First-principles data

Crystal, Symmetry, System, Functional, Remark, Result, expt.
PbSnGeSe4, -, 2D slab, PBEsol, -, DOS within ~0.2 eV of E_F 0.394 states/eV per atom, -
InGa5P3As3, "Pm, No. 6", -3% strain applied along the [100] axis, PBEsol, -, lattice parameter along the a axis 6.678 angstrom; lattice parameter b 4.016 angstrom; lattice constant c 9.783 angstrom; density 4.944 g/cm³; average nearest-neighbor distance 2.377 angstrom; minimum first-shell distance around Ga 2.308 angstrom, -
Cu3Au-type PdCu3, -, -, PBE, -, DOS within ~0.2 eV of E_F 0.370 states/eV per atom, -
ThCr2Si2-type LaCo2P2, "I4/mmm, No. 139", spin polarisation off, WC, doubtful: it includes the strain energy of another functional's geometry, total energy with respect to the ferromagnetically initialised solution 3.95 meV per Co atom, -
barium antimonate (BaSb2O6), "P-31m, No. 162", (11-20) plane strained biaxially by -1.2%, PET-MAD-S 1.6 (machine-learned potential), -, E_strain 1.980 meV per atom; average in-plane stress (σ_xx + σ_yy)/2 (tensile > 0) -1.707 GPa, -
Al3As2Sb, C222, -, HSE06@PBE, -, calculated band gap 1.50 eV, -
Zr2NbN3, "Immm, No. 71", (001) plane strained biaxially by -1.2%, PBE, -, DOS within ~0.2 eV of E_F 0.347 states/eV per atom; E_strain 5.208 meV per atom; average in-plane stress (σ_xx + σ_yy)/2 (tensile > 0) -6.033 GPa, -
TiSn3S8, "R-3m, No. 166", -, HSE06, -, calculated minimum direct band gap 1.452 eV, -
ordered KHgAs0.5Sb0.5, "P-6m2, No. 187", -, PBEsol, -, lattice parameter along the a axis 4.684 angstrom; lattice constant c 10.06 angstrom; density 5.876 g/cm³; average nearest-neighbor distance 3.007 angstrom, -
NaBa2Fe3O6, Fmmm, -, PBE+U, -, atomic volume 15.6 Å³/atom, -
CuCrS2, R3m, +2% biaxial strain in the (0001) plane, HSE06, -, calculated band gap 1.11 eV, "CuCrS2 (R3m): band gap = 0.83 eV (nanostructure, UV-vis-NIR absorption)"
ordered Ge0.8Si0.2, "I-4m2, No. 119", -, PBEsol, -, calculated band gap 0.28 eV, "Ge0.8Si0.2 (diamond, random alloy, Fd-3m): band gap = 0.85 eV (300 K)"